GGA-PBEsol gives tetragonal AlGa2Co3 (space group I4/mmm) (ordered I4/mmm structure with 56% unlike-atom pairs) a N(E) within ~0.4 eV of E_F of 0.585 states/eV per atom and a total-energy difference E − E(ordered P4/mmm) of 0.118 meV/atom. HSE gives trigonal InZn6SrBa (space group P-3m1) (ordered P-3m1 structure with 100% unlike-atom pairs) a N(E) within ~0.4 eV of E_F of 0.407 states/eV per atom. r2SCAN+rVV10 predicts that tetragonal Mg2Ge5ZnO8 (space group P4mm) (P = 1.5 GPa) has an onset of the high-absorption region (α ≥ 10/μm) of 2.971 eV, a reflectivity at 589 nm of 21.60 %, a refractive index n (λ = 589 nm) of 2.728, a k at 589 nm of 0.143, a refractive index n (λ = 193 nm) of 1.686 and a k at 193 nm of 1.279. MN12-SX predicts that cubic RuY (space group Pm-3m) (ε_[111] = -0.75%, uniaxial) has a N(E) within ~0.2 eV of E_F of 0.457 states/eV per atom and a mean magnitude of the group velocity on the Fermi surface of 9.936 10⁵ m/s. BLYP predicts that orthorhombic ZrZnCu2S4 (space group Pmn21) has an electron effective mass of 1.15 mₑ. GGA-PBEsol gives AuIn2BiSe2 (space group I-4m2) a formation energy of -0.10 eV atom⁻¹. vdW-DF gives hexagonal Sc2MgN (space group P63/mmc) (+1.5% isotropic strain within the (0001) plane) a N(E) within ~0.2 eV of E_F of 1.044 states/eV per atom. optB88-vdW predicts that NiAs-type MoN (space group P63/mmc) has a cell volume per atom of 10.2 Å³/atom. Experimentally, MoN (P63mc) has a volume of 10.01 Å³/atom (diffraction). r²SCAN predicts that orthorhombic Ti3WO8 (space group Immm) (-2.4% isotropic strain within the (001) plane) has an a of 5.806 angstrom, a lattice parameter b of 6.380 angstrom, a unit cell dimension c of 6.706 angstrom, a ρ_calc of 6.089 g/cm³, a nearest-neighbor distance averaged over all atoms of 1.936 angstrom and a minimum first-shell distance around W of 1.927 angstrom. r²SCAN gives NaGeO (space group I4/mmm) a formation energy of -1.13 eV atom⁻¹. GGA-PBEsol gives tetragonal Pd9Mn7 (space group I4/mmm) (+2.4% isotropic strain within the (110) plane) (remark: not the ground state) an a of 8.154 angstrom, a unit cell dimension c of 7.108 angstrom, a ρ_calc of 9.443 g/cm³, a nearest-neighbor distance averaged over all atoms of 2.637 angstrom, a minimum first-shell distance around Pd of 2.620 angstrom and a first-shell Pd bond distance (max.) of 3.325 angstrom. rVV10 predicts that hexagonal Sn4PbZnN2 (space group P-6m2) has a N(E) within ~0.2 eV of E_F of 0.343 states/eV per atom. WC gives tetragonal Ni3CoGe2 (space group P4mm) (+2.4% isotropic strain within the (001) plane) a N(E) within ~0.2 eV of E_F of 0.737 states/eV per atom. HSE gives monoclinic BaSbO3 (space group C2/m) (+2.25% [001] uniaxial strain, lateral dimensions fixed) a nearest-neighbor distance averaged over all atoms of 2.201 angstrom, a minimum first-shell distance around Sb of 2.011 angstrom and a first-shell Sb bond distance (max.) of 2.276 angstrom. PBEsol+SOC predicts that tetragonal ordered AgAl0.5Ga0.5Se2 (space group I-4) has an electron effective mass of 0.09 mₑ. r²SCAN predicts that monoclinic Y6As5S (space group C2/m) (+3% isotropic strain within the (001) plane) has a cell volume per atom of 25.0 Å³/atom. r2SCAN+rVV10 gives monoclinic SbBN2 (space group P21/m) a calculated band-gap energy of 0.00 eV. PET-OMat-S (machine-learned potential) predicts that rhombohedral Cr3Ti2Zr2N7 (space group R3m) has a formation energy of -1.18 eV atom⁻¹. GW (G0W0 from HSE06) predicts that triclinic ordered Si0.5Ge1.5N2O (space group P1) (+1.5% isotropic strain within the (001) plane) has a calculated band-gap energy of 5.86 eV. HSE12s gives orthorhombic CdEu (space group Pnma) (remark: doubtful: it relaxed to a cell whose proportions differ from the given one's by over 8%) a total magnetic moment per atom of 3.76 Bohr magnetons per atom. EAM (force field) gives WPt7 (space group I4/mmm) a cell volume per atom of 15.4 Å³/atom. GGA-PBEsol predicts that tetragonal AuTl2K3O2Te (space group P-4m2) has a formation energy of -0.77 eV atom⁻¹. MACE-MPA-0 (machine-learned potential) predicts that VInF3 (space group Pm-3m) has a bulk modulus K of 64 GPa. HSE06+D3 gives trigonal Bi4As2Te3 (space group P-3m1) a cell volume per atom of 30.6 Å³/atom. B1WC gives orthorhombic Cd4AsSe2I (space group Aem2) (remark: doubtful: it includes the strain energy of another functional's geometry) a total-energy difference E − E(ordered I-42m) of 4.249 meV/atom. GW (G0W0 from HSE06) predicts that tetragonal ordered Ba0.5Sr0.5TiSn2O6 (space group I4mm) (+2% isotropic strain within the (001) plane) has a calculated minimum direct band gap of 3.515 eV. SevenNet-0 (machine-learned potential) gives hexagonal plutonium trichloride (PuCl3) (space group P63/m) a formation energy of -2.08 eV atom⁻¹. When PuCl3 (P63/m) is measured, the formation enthalpy is -2.487 eV/atom (298 K). PET-MAD-S 1.6 (machine-learned potential) gives Pt2SbN3 (space group P21) (remark: doubtful: it relaxed to a cell whose proportions differ from the given one's by over 8%; without LO-TO splitting) a highest optical phonon frequency at Γ of 1963 cm-1. HSE predicts that tetragonal Bi3Sr4Li4Sb (space group I4mm) has a calculated band-gap energy of 1.19 eV. r2SCAN+D3(BJ) gives trigonal InGeS3 (space group P-31m) an a of 6.292 angstrom, a unit cell dimension c of 6.534 angstrom, a ρ_calc of 4.205 g/cm³ and a nearest-neighbor distance averaged over all atoms of 2.311 angstrom. HSE gives monoclinic ordered Ge3Sn0.5Si1.5C3 (space group Pm) a cell volume per atom of 14.0 Å³/atom. DFT-LDA predicts that cubic krypton (Kr) (space group Im-3m) has a cell volume per atom of 38.5 Å³/atom.